Pa₂As₃Se (space group #129) / r²SCAN / maximum on-site magnetic moment: 0.86 μ_B / magnetisation μ_0M: 0.00 T / absolute spin polarisation at the Fermi level: 0.0 % / magnetic energy difference ΔE = E_other − E_FM (lowest-energy other order): -12 meV per magnetic atom
P-copper tungsten sulfide / HSE06+D3 / computed band-gap energy: 2.10 eV [observed: Cu2WS4 (I-42m): optical gap = 2.1 eV (roughly, at an unstated temperature, by diffuse reflectance, on a powder)]
barium cyanamide (BaCN₂) (space group #58) / r2SCAN+rVV10 / density: 3.86 g/cc / energy above the convex hull of competing phases: 25 meV/atom / cohesive energy (E_coh): 5.85 eV/atom [observed: BaCN2 (orthorhombic, Pn21a or Pnma): density = 3.11 g/cm³ (single crystal, X-ray density, X-ray diffraction)]
ZrTa₄Si₄(110) (space group #4) / r2SCAN+rVV10 / surface energy σ: 2.40 J/m^2
Li₂PdSb(110) (space group #216) / r2SCAN+rVV10 / surface energy σ: 0.93 J/m^2
Pt₆In₄B (space group #166) / r²SCAN / magnetic moment: 0.00 μ_B/atom
HfO2: monoclinic HfO2 with 2 Ta added, and 2 Hf and 1 O removed, in charge state +2, structure 70d07e / r²SCAN / energy change from the start: -0.29 eV
Mg2(terephthalate)(terephthalate)(tetrazine) / the DFT code (rVV10) / binding energy E_b of adsorbed CF₄: 25.0 kJ mol⁻¹ / binding energy E_b of adsorbed CHF₃: 42.0 kJ mol⁻¹ / diameter of the largest sphere that fits in the pores: 9.62 Å / pore limiting diameter: 7.3 Å
barium zinc fluoride (BaZnF₄) (space group #36) / r2SCAN+U, scaled to measurement / E_em(Mn²⁺) from r²SCAN+U: 1.87 eV
rubidium tetrafluoroaluminate (RbAlF₄) (space group #127) / HSE / computed band-gap energy: 9.53 eV
lithium hexafluorotitanate (Li₂TiF₆) (space group #162) / HSE / computed band-gap energy: 6.88 eV
Mg2(acetylenedicarboxylate)(acetylenedicarboxylate)(dabco) / r2SCAN-D4 / binding energy E_b of adsorbed NF₃: 20.1 kJ mol⁻¹ / density: 0.768 g/cc / diameter of the largest sphere that fits in the pores: 6.83 Å / pore limiting diameter: 5.8 Å